Relaxed structures from a DFT study of K on Si's site in HfSiO4 (I41/amd)

They can include metastable forms and reference structures, such as a clean host or a free molecule. Learned potentials proposed many of the starting structures, and made any amorphous part.

A periodic cell (Hf16KO64Si15, charge -1), relaxed in DD-RSH-CAM:
96
Lattice="6.5812 -6.5812 5.9708 6.5812 6.5812 5.9708 -6.5812 -6.5812 5.9708" pbc="T T T"
O 1.226 -1.624 2.651
O -1.209 -1.541 2.662
Si 0.016 -1.603 3.706
Hf 3.176 1.641 3.747
O 3.308 -2.852 4.119
O 3.311 -0.442 4.14
O 0.004 -2.83 4.766
O -0.003 -0.427 4.826
Hf -0.011 -4.93 5.17
Si 3.304 -1.651 5.196
O -4.428 -4.956 5.576
O -2.073 -4.925 5.647
O 2.059 -4.939 5.622
O 4.475 -4.915 5.619
O 4.564 1.644 5.67
O 2.222 1.679 5.8
O 2.098 -1.654 6.266
O 4.49 -1.644 6.286
Hf 6.607 -1.725 6.602
Hf 6.602 5.042 6.619
Si -3.303 -4.941 6.713
Si 3.269 -4.934 6.658
Hf 0.001 -1.648 6.682
O 6.736 -3.61 6.838
Si 3.44 1.656 6.801
O 6.636 -6.232 6.862
O -0.05 -6.136 7.072
O -0.046 -3.736 7.077
O 6.612 0.452 7.125
O 6.608 2.854 7.123
O -3.311 -6.157 7.761
O 3.296 -6.11 7.774
O 3.285 -3.754 7.771
O -3.336 -3.731 7.768
O 3.396 0.439 7.837
O 3.408 2.865 7.846
Si -0.158 -4.938 8.14
Hf -3.308 -8.208 8.174
Hf 3.311 -8.238 8.19
Hf 3.3 -1.62 8.182
Si 6.61 1.655 8.192
K 5.729 -4.848 8.446
O -1.213 -8.154 8.533
O 1.214 -1.745 8.55
O 1.215 -8.14 8.557
O 5.372 -1.776 8.636
O -1.21 -1.694 8.556
O 7.808 -1.647 8.615
O -1.309 -4.932 9.232
O 1.049 -4.939 9.226
O 5.406 1.651 9.283
O 7.806 1.666 9.279
Si -0.01 -8.158 9.612
O 7.817 -4.969 9.577
Hf 2.961 -4.925 9.575
Si 0.005 -1.705 9.62
Si 6.606 -1.68 9.675
Hf 9.903 1.639 9.699
Hf 3.312 1.655 9.736
O 3.178 -2.856 10.046
O 3.304 -9.386 10.101
O 3.255 -6.97 10.076
O 9.883 -2.85 10.111
O 3.313 -0.458 10.093
O 9.893 -0.44 10.124
O -0.034 -9.384 10.604
O 0.03 -0.478 10.614
O 0.002 -6.965 10.703
O 4.776 -4.784 10.69
O -0.002 -2.897 10.708
O 6.576 -0.448 10.73
O 6.649 -2.852 10.791
Si 3.281 -1.675 11.148
Si 3.301 -8.175 11.162
Hf -0.055 -4.926 11.213
Si 9.883 -1.65 11.18
Hf 0.063 -11.511 11.276
Hf 6.862 -4.953 11.316
O 2.142 -4.917 11.555
O 4.618 -5.342 11.963
O 2.108 -8.152 12.23
O 4.5 -8.206 12.236
O 2.107 -1.677 12.24
O 4.502 -1.715 12.195
O 11.074 -1.661 12.261
O 8.682 -1.642 12.256
Hf 6.582 -1.645 12.638
Si 3.2 -4.982 12.753
O 6.629 -3.729 13.139
O 6.761 -6.172 13.176
O 3.274 -3.734 13.734
O 3.183 -6.163 13.814
Hf 3.27 -8.263 14.164
Si 6.63 -4.942 14.22
O 5.366 -4.965 15.203
O 7.846 -4.897 15.261

A periodic cell (Hf16KO64Si15, charge -2, net moment 1 μB), relaxed in DD-RSH-CAM with forces of up to 0.25 eV/Å left:
96
Lattice="6.5812 -6.5812 5.9708 6.5812 6.5812 5.9708 -6.5812 -6.5812 5.9708" pbc="T T T"
O 1.204 -1.619 2.645
O -1.228 -1.562 2.693
Si 0.011 -1.62 3.721
Hf 3.115 1.643 3.753
O 3.293 -2.847 4.144
O 3.295 -0.445 4.157
O 0.003 -2.867 4.762
O 0.089 -0.493 4.874
Hf -0.012 -4.941 5.19
Si 3.302 -1.65 5.216
O -4.408 -5.038 5.558
O 2.067 -4.954 5.634
O 4.49 -4.881 5.648
O -2.065 -4.942 5.657
O 4.547 1.645 5.688
O 2.17 1.639 5.778
O 2.112 -1.673 6.303
O 4.499 -1.656 6.291
Hf 6.626 -1.693 6.571
Hf 6.592 5.062 6.639
Si -3.303 -4.946 6.716
Si 3.272 -4.942 6.683
O 6.97 -3.561 6.722
Hf 0.011 -1.657 6.687
Si 3.385 1.641 6.784
O 6.617 -6.208 6.857
O -0.044 -6.137 7.085
O -0.038 -3.742 7.092
O 6.611 0.45 7.125
O 6.601 2.855 7.132
O -3.336 -3.712 7.741
O -3.336 -6.147 7.781
O 3.302 -6.13 7.777
O 3.267 -3.761 7.793
O 3.372 0.422 7.832
O 3.362 2.848 7.843
Hf -3.327 -8.204 8.192
Hf 3.294 -8.238 8.203
Si -0.142 -4.941 8.166
Hf 3.308 -1.654 8.195
Si 6.608 1.651 8.195
K 5.794 -4.565 8.254
O -1.234 -8.13 8.533
O 1.196 -8.135 8.548
O 5.396 -1.783 8.599
O -1.208 -1.705 8.557
O 1.223 -1.745 8.577
O 7.82 -1.638 8.644
O -1.31 -4.931 9.246
O 1.066 -4.947 9.24
O 5.396 1.636 9.277
O 7.786 1.635 9.302
Si -0.027 -8.146 9.598
O 7.775 -4.948 9.552
Si 0 -1.709 9.629
Hf 3.038 -4.967 9.655
Si 6.598 -1.68 9.677
Hf 3.317 1.625 9.732
Hf 9.889 1.651 9.706
O 3.291 -9.44 10.13
O 3.15 -7.05 10.063
O 3.25 -2.897 10.101
O 9.877 -2.846 10.111
O 3.335 -0.495 10.086
O 9.911 -0.434 10.131
O 4.965 -5.186 10.173
O -0.081 -9.384 10.56
O 0.008 -0.477 10.613
O -0.005 -6.969 10.709
O -0.007 -2.893 10.722
O 6.557 -0.453 10.734
O 6.578 -2.851 10.793
Hf 0.084 -11.511 11.232
Si 3.291 -8.207 11.168
Hf -0.052 -4.919 11.212
Si 3.291 -1.69 11.17
Si 9.883 -1.65 11.183
Hf 6.711 -4.962 11.288
O 2.153 -4.951 11.59
O 4.692 -4.826 12.091
O 4.514 -8.178 12.215
O 2.093 -1.671 12.235
O 4.487 -1.689 12.24
O 8.672 -1.637 12.246
O 2.124 -8.121 12.255
O 11.067 -1.671 12.272
Hf 6.572 -1.652 12.645
Si 3.268 -4.922 12.767
O 6.703 -6.173 13.173
O 6.725 -3.698 13.172
O 3.21 -6.14 13.816
O 3.156 -3.713 13.82
Hf 3.273 -8.237 14.16
Si 6.62 -4.933 14.207
O 5.36 -4.936 15.203
O 7.832 -4.939 15.266

A periodic cell (Hf16KO64Si15, charge -3), relaxed in DD-RSH-CAM with forces of up to 0.25 eV/Å left:
96
Lattice="6.5812 -6.5812 5.9708 6.5812 6.5812 5.9708 -6.5812 -6.5812 5.9708" pbc="T T T"
O 1.192 -1.606 2.644
O -1.237 -1.588 2.687
Si -0.002 -1.626 3.719
Hf 3.076 1.641 3.752
O 3.29 -2.844 4.157
O 3.289 -0.448 4.152
O -0.002 -2.875 4.758
O 0.079 -0.506 4.873
Hf -0.021 -4.945 5.197
Si 3.301 -1.645 5.219
O -4.41 -5.064 5.545
O 2.065 -4.951 5.636
O 4.489 -4.875 5.644
O -2.068 -4.947 5.655
O 2.155 1.621 5.747
O 4.558 1.645 5.697
O 2.112 -1.678 6.305
O 4.502 -1.649 6.287
Hf 6.632 -1.685 6.557
Hf 6.586 5.071 6.64
Si -3.31 -4.949 6.708
Si 3.273 -4.947 6.684
O 7.03 -3.541 6.671
Hf 0.015 -1.653 6.687
O 6.601 -6.201 6.845
Si 3.362 1.634 6.762
O -0.039 -6.135 7.091
O -0.031 -3.744 7.098
O 6.633 0.453 7.119
O 6.618 2.855 7.131
O 3.298 -6.153 7.748
O -3.342 -3.705 7.722
O -3.347 -6.148 7.776
O 3.279 -3.759 7.779
O 3.355 0.417 7.82
O 3.339 2.841 7.831
Hf -3.338 -8.211 8.196
Hf 3.285 -8.243 8.196
Si -0.123 -4.942 8.185
K 5.815 -4.496 8.214
Hf 3.307 -1.664 8.199
Si 6.609 1.651 8.193
O -1.242 -8.125 8.526
O 1.19 -8.118 8.546
O 1.223 -1.754 8.581
O 5.402 -1.766 8.584
O -1.209 -1.708 8.557
O 7.82 -1.642 8.65
O -1.311 -4.929 9.247
O 1.071 -4.946 9.268
O 5.384 1.633 9.262
O 7.767 1.624 9.32
O 7.757 -4.943 9.531
Si -0.036 -8.135 9.588
Si -0.002 -1.712 9.628
Hf 3.132 -4.993 9.667
Si 6.592 -1.676 9.676
Hf 3.297 1.617 9.711
Hf 9.874 1.653 9.717
O 3.142 -7.091 10.041
O 3.282 -9.465 10.141
O 4.945 -5.203 10.121
O 3.259 -2.877 10.086
O 9.873 -2.846 10.103
O 3.338 -0.49 10.084
O 9.916 -0.436 10.144
O -0.104 -9.374 10.544
O 0.002 -0.479 10.609
O -0.008 -6.968 10.709
O -0.01 -2.888 10.728
O 6.549 -0.451 10.733
O 6.554 -2.848 10.786
Hf 0.08 -11.507 11.203
Si 3.292 -8.219 11.166
Hf -0.031 -4.915 11.21
Si 3.289 -1.688 11.166
Si 9.881 -1.657 11.182
Hf 6.592 -4.977 11.266
O 2.26 -4.953 11.598
O 4.515 -8.179 12.212
O 2.086 -1.664 12.227
O 4.477 -1.69 12.246
O 8.669 -1.637 12.239
O 2.131 -8.101 12.255
O 11.066 -1.689 12.267
O 4.83 -4.785 12.411
Hf 6.572 -1.665 12.64
Si 3.343 -4.907 12.813
O 6.747 -6.196 13.181
O 6.828 -3.664 13.187
O 3.184 -6.139 13.854
O 3.077 -3.705 13.864
Hf 3.269 -8.227 14.162
Si 6.586 -4.922 14.169
O 5.358 -4.926 15.216
O 7.805 -4.947 15.258

A periodic cell (Hf16KO64Si15, charge -2, net moment 1 μB), relaxed in DD-RSH-CAM:
96
Lattice="6.5812 -6.5812 5.9708 6.5812 6.5812 5.9708 -6.5812 -6.5812 5.9708" pbc="T T T"
O 1.204 -1.621 2.642
O -1.227 -1.558 2.694
Si 0.013 -1.619 3.721
Hf 3.115 1.646 3.755
O 3.294 -2.846 4.146
O 3.294 -0.443 4.154
O 0.002 -2.867 4.761
O 0.097 -0.492 4.873
Hf -0.01 -4.942 5.187
Si 3.302 -1.647 5.215
O -4.408 -5.029 5.554
O 2.068 -4.952 5.634
O 4.49 -4.883 5.649
O -2.064 -4.942 5.655
O 4.545 1.646 5.684
O 2.169 1.636 5.778
O 2.113 -1.672 6.303
O 4.501 -1.653 6.289
Hf 6.627 -1.69 6.571
Hf 6.592 5.058 6.635
Si -3.304 -4.944 6.713
Si 3.271 -4.941 6.684
O 6.96 -3.554 6.718
Hf 0.013 -1.655 6.684
O 6.627 -6.217 6.847
Si 3.385 1.641 6.782
O -0.044 -6.137 7.084
O -0.038 -3.741 7.09
O 6.611 0.45 7.125
O 6.601 2.855 7.133
O -3.333 -3.711 7.741
O -3.338 -6.143 7.78
O 3.305 -6.128 7.781
O 3.269 -3.759 7.794
O 3.374 0.422 7.83
O 3.363 2.85 7.84
Hf -3.327 -8.202 8.193
Hf 3.294 -8.24 8.198
Si -0.14 -4.941 8.164
K 5.794 -4.582 8.249
Hf 3.308 -1.649 8.194
Si 6.608 1.651 8.195
O -1.233 -8.131 8.533
O 1.196 -8.133 8.544
O 5.397 -1.783 8.597
O -1.208 -1.708 8.554
O 1.223 -1.742 8.575
O 7.821 -1.636 8.642
O -1.31 -4.93 9.243
O 1.066 -4.947 9.24
O 5.396 1.637 9.277
O 7.789 1.632 9.299
Si -0.025 -8.144 9.597
O 7.778 -4.942 9.558
Si -0.002 -1.709 9.626
Hf 3.035 -4.964 9.659
Si 6.599 -1.679 9.676
Hf 3.317 1.625 9.726
Hf 9.892 1.652 9.705
O 3.293 -9.44 10.127
O 3.14 -7.051 10.06
O 3.255 -2.897 10.099
O 9.878 -2.845 10.11
O 3.335 -0.495 10.086
O 9.911 -0.432 10.127
O 4.96 -5.211 10.183
O -0.072 -9.381 10.562
O 0.003 -0.478 10.612
O -0.004 -6.968 10.707
O -0.006 -2.893 10.72
O 6.557 -0.452 10.733
O 6.576 -2.851 10.79
Hf 0.084 -11.511 11.23
Si 3.289 -8.207 11.165
Hf -0.057 -4.919 11.213
Si 3.293 -1.69 11.168
Si 9.883 -1.647 11.181
Hf 6.712 -4.958 11.293
O 2.149 -4.951 11.592
O 4.684 -4.769 12.081
O 4.514 -8.174 12.209
O 2.094 -1.674 12.232
O 4.487 -1.683 12.242
O 8.672 -1.633 12.243
O 2.125 -8.125 12.256
O 11.068 -1.667 12.269
Hf 6.573 -1.653 12.643
Si 3.266 -4.912 12.767
O 6.686 -6.17 13.17
O 6.73 -3.695 13.174
O 3.224 -6.138 13.806
O 3.147 -3.71 13.826
Hf 3.274 -8.234 14.159
Si 6.619 -4.93 14.207
O 5.36 -4.929 15.204
O 7.833 -4.945 15.263

A periodic cell (Hf16KO64Si15, charge +1, net moment 2 μB), relaxed in DD-RSH-CAM with forces of up to 0.17 eV/Å left:
96
Lattice="6.5812 -6.5812 5.9708 6.5812 6.5812 5.9708 -6.5812 -6.5812 5.9708" pbc="T T T"
K 0.651 0.579 1.757
O 1.208 -1.726 2.634
O -1.149 -1.601 2.59
Si 0.011 -1.677 3.732
Hf 3.234 1.667 3.804
O 3.31 -2.865 4.142
O 3.299 -0.459 4.145
O -0.007 -2.869 4.802
O -0.004 -0.441 4.754
Hf 0.036 -4.944 5.238
Si 3.291 -1.658 5.223
O -4.501 -4.983 5.621
O -2.074 -4.936 5.64
O 2.137 -4.947 5.622
O 4.569 -4.931 5.661
O 4.537 1.638 5.672
O 2.138 1.647 5.8
O 4.503 -1.693 6.29
O 2.083 -1.621 6.298
Si -3.28 -4.923 6.711
Si 3.329 -4.913 6.729
Hf 0.001 -1.628 6.725
Hf 6.589 -1.648 6.691
Hf 6.564 4.613 6.683
O 6.854 -3.744 6.849
Si 3.374 1.642 6.788
O -0.001 -6.12 7.101
O 0 -3.71 7.144
O 6.583 0.371 7.141
O 6.578 2.722 7.127
O -3.361 -6.147 7.772
O 3.325 -6.129 7.8
O -3.276 -3.718 7.773
O 3.118 -3.71 7.791
O 3.383 0.432 7.845
O 3.397 2.859 7.842
O 5.413 -4.48 8.141
Hf -3.252 -8.247 8.214
Hf 3.291 -8.211 8.207
Si -0.042 -4.928 8.192
Hf 3.28 -1.658 8.221
Si 6.601 1.535 8.236
O -1.192 -8.18 8.577
O 1.224 -8.165 8.58
O 5.387 -1.716 8.599
O 7.797 -1.65 8.613
O -1.195 -1.582 8.661
O 1.201 -1.575 8.671
O -1.226 -4.958 9.273
O 1.147 -4.975 9.288
O 5.258 -4.857 9.342
O 5.412 1.612 9.308
O 7.814 1.616 9.278
O 7.883 -4.838 9.546
Si 0.016 -8.169 9.63
Hf 3.144 -4.942 9.746
Si 6.59 -1.667 9.678
Si -0.002 -1.583 9.744
Hf 3.341 1.63 9.721
Hf 9.873 1.632 9.689
O 3.312 -9.43 10.122
O 3.291 -7.029 10.11
O 3.248 -2.858 10.131
O 9.918 -2.831 10.128
O 3.298 -0.451 10.132
O 9.895 -0.424 10.125
O 0.021 -9.398 10.649
O 6.588 -0.441 10.744
O -0.002 -7.025 10.761
O -0.006 -2.872 10.754
O 6.556 -2.827 10.791
O 0 -0.425 10.915
Hf 0.006 -11.397 10.965
Hf -0.034 -5.009 11.149
Si 3.305 -8.227 11.197
Hf 6.722 -4.907 11.157
Si 3.269 -1.651 11.202
Si 9.893 -1.63 11.192
O 2.057 -4.952 11.626
O 4.483 -4.948 11.566
O 2.088 -8.221 12.25
O 4.507 -8.218 12.275
O 2.043 -1.654 12.27
O 11.108 -1.653 12.268
O 4.47 -1.646 12.275
O 8.694 -1.642 12.268
Hf 6.584 -1.629 12.632
Si 3.313 -4.949 12.67
O 6.603 -6.14 13.065
O 6.61 -3.696 13.084
O 3.294 -3.738 13.745
O 3.298 -6.144 13.756
Si 6.607 -4.925 14.101
Hf 3.296 -8.236 14.182
O 5.396 -4.923 15.184
O 7.811 -4.93 15.187

A periodic cell (Hf16KO64Si15, atomic moments summing to 0.9 μB), relaxed in r2SCAN with forces of up to 0.27 eV/Å left:
96
Lattice="6.5812 -6.5812 5.9708 6.5812 6.5812 5.9708 -6.5812 -6.5812 5.9708" pbc="T T T"
O 1.237 -1.765 2.633
O -1.242 -1.791 2.671
Si 0.011 -1.575 3.697
Hf 3.145 1.657 3.762
O 3.309 -2.869 4.139
O 3.262 -0.43 4.156
O 0.037 -2.805 4.815
O -0.033 -0.399 4.851
Hf -0.002 -4.868 5.22
Si 3.288 -1.65 5.223
O -4.49 -4.986 5.62
O 2.06 -4.944 5.641
O -2.081 -4.916 5.676
O 4.506 -4.925 5.682
O 4.525 1.651 5.668
O 2.135 1.643 5.818
O 4.5 -1.658 6.307
O 2.077 -1.621 6.317
Hf 6.614 -1.693 6.646
Si -3.327 -4.933 6.745
Si 3.263 -4.926 6.713
Hf -0.005 -1.622 6.714
Hf 6.6 4.799 6.663
Si 3.388 1.655 6.806
O 6.71 -3.625 6.892
O 6.628 -6.322 7.108
O -0.036 -6.11 7.115
O -0.028 -3.683 7.141
O 6.57 0.411 7.139
O 6.575 2.802 7.114
O -3.368 -6.155 7.811
O -3.338 -3.705 7.803
O 3.203 -3.715 7.812
O 3.34 -6.103 7.855
O 3.381 0.437 7.861
O 3.359 2.875 7.855
Hf -3.3 -8.225 8.196
Hf 3.31 -8.243 8.211
Si -0.132 -4.909 8.194
Hf 3.274 -1.598 8.205
Si 6.603 1.61 8.223
O 6.408 -6.246 8.44
O -1.223 -8.143 8.576
O 1.229 -8.124 8.585
O -1.214 -1.621 8.632
O 1.223 -1.625 8.641
O 5.375 -1.63 8.639
O 7.824 -1.607 8.638
K 5.516 -4.12 8.754
O -1.305 -4.924 9.289
O 1.092 -4.938 9.291
O 5.4 1.654 9.324
O 7.84 1.652 9.266
Si -0.002 -8.155 9.638
O 7.761 -4.856 9.585
Hf 2.991 -4.964 9.724
Si -0.002 -1.606 9.715
Si 6.613 -1.581 9.71
Hf 9.909 1.652 9.675
Hf 3.304 1.648 9.759
O 3.256 -9.432 10.136
O 3.309 -6.994 10.108
O 3.308 -2.896 10.095
O 9.878 -2.848 10.133
O 3.295 -0.451 10.119
O 9.89 -0.406 10.111
O 0 -9.404 10.634
O -0.004 -6.976 10.754
O 0 -2.876 10.755
O 6.545 -2.815 10.797
O 0.009 -0.423 10.826
O 6.608 -0.375 10.787
Si 3.305 -8.213 11.197
Hf -0.071 -4.957 11.219
Si 3.304 -1.672 11.183
Si 9.883 -1.625 11.192
Hf 0.022 -11.393 11.266
Hf 6.773 -4.923 11.333
O 4.539 -4.927 11.434
O 2.074 -4.947 11.615
O 2.096 -8.154 12.265
O 4.518 -8.236 12.273
O 2.087 -1.718 12.251
O 4.514 -1.625 12.256
O 8.667 -1.614 12.273
O 11.092 -1.639 12.282
Si 3.382 -4.935 12.623
Hf 6.577 -1.597 12.672
O 6.602 -6.129 13.159
O 6.606 -3.68 13.152
O 3.379 -6.143 13.716
O 3.382 -3.72 13.708
Hf 3.293 -8.227 14.18
Si 6.607 -4.903 14.236
O 5.38 -4.913 15.287
O 7.843 -4.914 15.271
